K₃NiO₂ (P4₂/mnm, No. 136), V(K) (q = 0) defect (12-fold site), 24-atom supercell by DFT (r2SCAN) => total magnetization of the cell 5 μB, highest spin moment of any atom 1.071 μB
In₃Na (Pm3̄m, No. 221), V(In) (q = 0) defect, 32-atom supercell, In-rich conditions by hybrid DFT (HSE06) (remark: doubtful: it includes the strain energy of another functional's geometry) => defect formation energy 0.48 eV
CaLaIr (Pnma) by DFT (r2SCAN) => a-axis length 8.165 angstrom, lattice constant b 4.480 angstrom, c 8.791 angstrom
Ca₃OSi (Imma, No. 74) by PBEsol+D3 => calculated E_gap 0.00 eV; vs experiment: band gap = 0.87 eV (powder, diffuse reflectance)
SSiY₂ (I4₁/amd, No. 141) by DFT (r2SCAN) => atomic volume 23.3 Å3/atom
Te₅Zr (Cmcm, No. 63), Sc(Zr) defect, 1/6 substitution by r2SCAN+D3(BJ) => a-axis length 3.996 angstrom, lattice constant b 14.88 angstrom, c 13.67 angstrom, doped-site bond distance d_avg, averaged over the 8 nearest neighbours 2.991 angstrom, per-atom volume change ΔV/V_0 0.348 %
YScAuAg (P4mm), (110) surface, 9.7 Å film by DFT (r2SCAN) => work function φ 3.42 eV
NiSi₄Ti₂Zr (Pm, No. 6) by PET-OMat-S (machine-learned potential) => K_0 140 GPa
Au3Cu (Pm-3m) by hybrid DFT (HSE06) => average v_F 10.82 10⁵ m/s
CdSeTe₃Zn₃ (Cm, No. 8) by r2SCANh => calculated E_gap 1.83 eV
Co₂Fe₇ (101̄0) surface (P3̄m1, No. 164), 6.9-Å-thick slab by DFT (r2SCAN) => electronic DOS in a window of about ±0.2 eV centered on the Fermi energy 0.584 states/eV per atom, spin polarization near the Fermi level -53.21 %, highest spin moment of any atom 3.111 μB
Sc2Mn2CSi2 (I4/mmm), (100) surface, 5.7 Å film by PBEsol+DMFT => largest paramagnetic-state d-shell local moment at long times 2.661 μB, largest unscreened (instantaneous) d-shell local moment 3.032 μB
Pt4Se7Te (P3m1), As substituting for Se (site 1 of 7), 1 in 21 by HSE06+D3(BJ) (remark: doubtful: it includes the strain energy of another functional's geometry) => energy of substitution 0.05 eV
Ba2AgCuTe2F2 (P-4m2) by DD-RSH-CAM => calculated largest E_g near the Fermi energy 3.122 eV, calculated HOMO-LUMO gap 3.122 eV
Pd₂Zn₅ (P4/mbm, No. 127) by hybrid DFT (HSE06) (remark: doubtful: it includes the strain energy of another functional's geometry) => formation enthalpy -0.41 eV/atom
Al₄O₇Sr (C2/c, No. 15) by HISS => calculated largest E_g near the Fermi energy 6.518 eV, calculated HOMO-LUMO gap 6.518 eV; vs experiment: Al4O7Sr (C2/c): optical gap = 5.11 eV (powder, doped with 15% Dy3+, combustion synthesis, UV absorption)